- GaSb (I-4m2), -2.25% uniaxial strain along [110], other dimensions held: PET-MAD-S 1.6 (machine-learned potential) (remark: without LO-TO splitting) maximum zone-center phonon frequency (no LO-TO splitting) 155 cm⁻¹ [measured: GaSb (F-43m): highest zone-centre phonon = 226 cm⁻¹ (by Raman scattering, on a bulk sample)]
- TaNb2C3 (Immm, No. 71), (001) biaxial strain, ε∥ = +2%, ε⊥ = 0: DFT (LDA) (remark: without LO-TO splitting) maximum zone-center phonon frequency (no LO-TO splitting) 631 cm⁻¹
- Mg2SSe (P3m1, No. 156), +2% uniaxial strain parallel to [0001]: DFT (PBEsol) (remark: without LO-TO splitting) maximum zone-center phonon frequency (no LO-TO splitting) 327 cm⁻¹
- rock-salt BaS (Fm-3m), -1% uniaxial strain along [110]: AM05 (remark: without LO-TO splitting) maximum zone-center phonon frequency (no LO-TO splitting) 155 cm⁻¹ [measured: unstrained BaS (Fm-3m): highest zone-centre phonon = 150 cm⁻¹ (infrared reflection TO mode)]
- GaN, +1.5% shear deformation between [1-100] and [0001]: DFT (PBEsol) (remark: without LO-TO splitting) maximum zone-center phonon frequency (no LO-TO splitting) 677 cm⁻¹ [measured: unstrained GaN (P63mc): highest zone-centre phonon = 692 cm⁻¹ (300 K, inelastic x-ray scattering)]
- NbReMo2Se8 (Imm2, No. 44): GFN1-xTB (tight binding) (remark: doubtful: it relaxed to a cell whose proportions differ from the given one's by over 8%; without LO-TO splitting) maximum zone-center phonon frequency (no LO-TO splitting) 296 cm⁻¹
- TiSiO4 (F-43m), at 1.5 GPa: DFT (PBEsol) (remark: without LO-TO splitting) maximum zone-center phonon frequency (no LO-TO splitting) 1091 cm⁻¹
- CdGeN2 (P3m1, No. 156): MACE-MPA-0 (machine-learned potential) (remark: without LO-TO splitting) maximum zone-center phonon frequency (no LO-TO splitting) 738 cm⁻¹
- cubic diamond (C), +3.6% isotropic strain within the (001) plane: DFT (PBEsol) (remark: without LO-TO splitting) maximum zone-center phonon frequency (no LO-TO splitting) 1252 cm⁻¹ [measured: unstrained C (diamond, Fd-3m): highest zone-centre phonon = 1332 cm⁻¹ (single crystal, T2g, Raman)]
- CoAuSn8 (C222, No. 21): PET-OMat-S (machine-learned potential) (remark: without LO-TO splitting) maximum zone-center phonon frequency (no LO-TO splitting) 184 cm⁻¹
- CuPt-type InAlP2: DFT (PBE) (remark: without LO-TO splitting) maximum zone-center phonon frequency (no LO-TO splitting) 408 cm⁻¹
- half-Heusler ScPdSb (F-43m, No. 216), +0.75% isotropic strain within the (110) plane: DFT (PBE) (remark: without LO-TO splitting) maximum zone-center phonon frequency (no LO-TO splitting) 201 cm⁻¹
- InN, +3% uniaxial strain parallel to [0001]: DFT (r2SCAN) (remark: without LO-TO splitting) maximum zone-center phonon frequency (no LO-TO splitting) 558 cm⁻¹ [measured: InN (F-43m): highest zone-centre phonon = 457 cm⁻¹ (film, Raman scattering)]
- B2NP (P-3m1, No. 164): rVV10 (remark: without LO-TO splitting) maximum zone-center phonon frequency (no LO-TO splitting) 701 cm⁻¹
- Sb4Ga3As7 (R3m, No. 160): MACE-MPA-0 (machine-learned potential) (remark: without LO-TO splitting) maximum zone-center phonon frequency (no LO-TO splitting) 256 cm⁻¹
- In2Al4PAs5 (P3m1, No. 156): PET-OMat-S (machine-learned potential) (remark: without LO-TO splitting) maximum zone-center phonon frequency (no LO-TO splitting) 356 cm⁻¹